Calculated properties

sodium (Im-3m) | BLYP | volume 37 Å³/atom [expt.: volume = 39.49 Å³/atom (293 K, diffraction)]
Ga<sub>2</sub>AlPAs<sub>2</sub> (I-4m2), -3.6% biaxial strain in the (100) plane | LDA | volume 21 Å³/atom